When MnB (Pnma) is measured, a = 5.563, b = 2.977, c = 4.147 Å (300 K, diffraction, on the paper's own axes) and the density is 6.2 g/cm³ (288 K). Calculations on β-manganese monoboride with PBEsol yield a lattice parameter a of 5.360 Å, a b-axis lattice constant of 2.962 Å, a unit-cell edge length c of 4.069 Å, a ρ of 6.758 g/cc and an average nearest-neighbor distance ⟨d<sub>NN</sub>⟩ of 1.969 Å.